Simulation summary

We ran rev-vdW-DF2 on HfPtTe4 (P1, No. 1) and found that its ΔHf is -0.52 eV atom⁻¹.

When Re6IrCo (P4/mmm) is calculated with PBEsol, the volume per atom is 13.9 A^3/atom.

When BaCaTe2 (P4/mmm) (on the lattice of BaSrTe2) is calculated with r²SCAN, the calculated energy band gap is 2.08 eV.

We ran PBEsol on Hf5RhRu4 (P4/mmm, No. 123) ((001)-plane biaxial strain: -2%) and found that its volume per atom is 16.2 A^3/atom.

We ran LDA on Au2GeSe3 (Cmc21) (+1.5% biaxial strain in the (100) plane, other dimensions held) and found that its calculated minimum direct band gap is 1.205 eV.

When Co2CrGaO6 (R3, No. 146) is calculated with HSE06, the strong optical absorption onset E_onset at 10 μm⁻¹ is 2.947 eV, the reflectance R at λ = 589 nm is 29.99 %, the optical constant n at 589 nm is 3.421, the optical constant k at λ = 589 nm is 0.000, the optical constant n at 193 nm is 2.076 and the optical constant k at λ = 193 nm is 1.209.

When ZrRu2N (P4/nmm, No. 129) is calculated with HSE06 (remark: doubtful: the cell is unstable against strain in DFT), the bulk modulus is 278 GPa.

We ran r²SCAN on InGa5P3As3 (Pmm2, No. 25) and found that its a-axis length is 3.978 Å, its unit cell dimension b is 11.95 Å, its lattice parameter c is 5.641 Å, its volumetric mass density is 4.839 g/cc and its average nearest-neighbour interatomic distance is 2.403 Å.

We ran PBEsol on Ga2AlB2As5 (Cm, No. 8) ((010)-plane biaxial strain: +1%) and found that its volume per atom is 19.1 A^3/atom.

We ran rev-vdW-DF2 on H2CoO2 (P-3m1, No. 164) and found that its magnetic moment per atom is 0.60 μ_B/atom.

We ran LDA on Fe2ZnSi (P4/mmm, No. 123) and found that its D(E) averaged from about 0.2 eV below to about 0.2 eV above EF is 0.937 states/eV per atom, its average electron speed at the Fermi level is 2.777 10⁵ m/s, its spin polarization near the Fermi level is -60.63 %, its maximum site-projected spin moment is 0.650 Bohr magnetons, its magnetocrystalline anisotropy energy (positive for an easy axis) is 0.025 meV per atom and its uniaxial magnetocrystalline anisotropy constant Ku (positive for easy axis) is 0.361 MJ/m³.

We ran HSE06 on Cs3NbO4 (I-42m, No. 121) and found that its calculated minimum direct band gap is 4.680 eV, its G_Hill is 7.56 GPa, its E_Hill is 20.72 GPa, its stiffness matrix element C11 is 36.30 GPa, its stiffness matrix element C12 is 19.95 GPa and its stiffness matrix element C13 is 23.30 GPa.

When Ba3ZrTi2O9 (Amm2, No. 38) ((001)-plane biaxial strain: +0.5%) is calculated with PBEsol, the volume per atom is 13.3 A^3/atom.

When W4Ta3Mo9 (Pm-3m, No. 221) ((110) in-plane biaxial strain of +2.4%, no out-of-plane cell relaxation) is calculated with PBEsol, the D(E) averaged from about 0.4 eV below to about 0.4 eV above EF is 0.480 states/eV per atom, the energy difference ΔE with respect to the unstrained lattice is 32.35 meV per atom and the mean in-plane stress (negative in compression) is 13.38 GPa.

We ran PBEsol on La3In4Ge2 (C2/m, No. 12) ((001) in-plane biaxial strain of +3%, no out-of-plane cell relaxation) and found that its D(E) averaged from about 0.2 eV below to about 0.2 eV above EF is 0.455 states/eV per atom, its energy difference ΔE with respect to the unstrained lattice is 23.11 meV per atom and its mean in-plane stress (negative in compression) is 4.207 GPa.

When YNiIn (P-62m, No. 189) ((10-10)-plane biaxial strain: +2%) is calculated with PBEsol (remark: doubtful), the energy difference ΔE with respect to the unstrained lattice is 5.968 meV per atom.

We ran r²SCAN on NaSrHgBi (F-43m, No. 216) ((001)-plane biaxial strain: -4.5%) and found that its volume per atom is 28.8 A^3/atom.

We ran PBEsol on Ti4CuAl5 (P4/mmm, No. 123) and found that its volume per atom is 15.2 A^3/atom.

When Y2ScAlO6 (C2/m, No. 12) is calculated with HSE06, the volumetric mass density is 5.111 g/cc, the average nearest-neighbour interatomic distance is 1.983 Å, the a-axis length is 9.324 Å, the unit cell dimension b is 5.383 Å, the lattice parameter c is 5.374 Å and the lattice angle β of the conventional cell is 123.6 deg.

We ran DSH on zincblende magnesium selenide ((001)-plane biaxial strain: -3%) and found that its calculated energy band gap is 4.51 eV. In the lab, unstrained MgSe (zinc blende, F-43m) shows a band gap of 4.05 eV (300 K).

We ran PET-OMat-S (machine-learned potential) on Ta7Mo (C2/m) and found that its bulk modulus is 193 GPa.

We ran PBEsol+D3 on In2Ga2GeO8 (C2/m, No. 12) and found that its electron effective mass m* is 0.23 mₑ.

When PdF3 (R-3c) (+1.2% biaxial strain in the (10-10) plane) is calculated with PET-OMat-S (machine-learned potential), the volume per atom is 14.0 A^3/atom. Experiment gives unstrained PdF3 (R-3c) a volume of 12.78 Å³/atom (diffraction).

We ran r²SCAN on Rh2CoPtAl4 (R-3m, No. 166) and found that its a-axis length is 4.208 Å, its lattice parameter c is 20.64 Å, its volumetric mass density is 8.939 g/cc and its average nearest-neighbour interatomic distance is 2.526 Å.